Computed values

formula	space group	system	functional	atomic volume [A^3/atom]	measured
CdZn2STe2	I-4m2	+3% uniaxial strain along [001]	DFT-r2SCAN	27.5	-
SrCu2O2	I41/amd	-	DFT-r2SCAN	14.6	-
Co2NbSi2	I4/mmm	(100) plane strained biaxially by +1.6%	SevenNet-l3i5 (machine-learned potential)	12.8	-
Ti2CuAl	P4/mmm	-	DFT-HSE06	15.1	-
TaP	I41md	(001) plane strained biaxially by -1.6%	r²SCAN+SOC	15.5	-
InTe	R3m	-	rVV10	37.1	InTe (Fm-3m): volume 29.22 Å³/atom (diffraction)
CaAuZn2Si	I4mm	under uniaxial strain of -2.4% in the [100] direction	DFT-HSE06	18.9	-
MgTe	F-43m	+1% uniaxial strain along [001]	PET-MAD-S 1.6 (machine-learned potential)	33.8	unstrained MgTe (P63mc): volume 33.00 Å³/atom (diffraction)
TaTiNb4Si4	P4/m	-	DFT-r2SCAN	15.7	-
CoGa2	P4/mmm	(110) plane strained biaxially by -1%	r²SCAN+rVV10	14.3	-
Ge2S3	R-3	-1% uniaxial strain along [0001]	rVV10	21.6	-
HfTiIn	P4/nmm	-	r²SCAN+SOC	21.3	-
ordered MgHf0.5Zr0.5Au2	P4/mmm	-	PET-MAD-S 1.6 (machine-learned potential)	18.6	-
Na2MgSnTe4	P2/m	-	PET-OMAD-S (machine-learned potential)	28.9	-
MoB3	C2/m	-	HSE03+SOC	8.4	-
In4PAsSb2	Pmm2	at 6 GPa	DFT-HSE06	28.2	-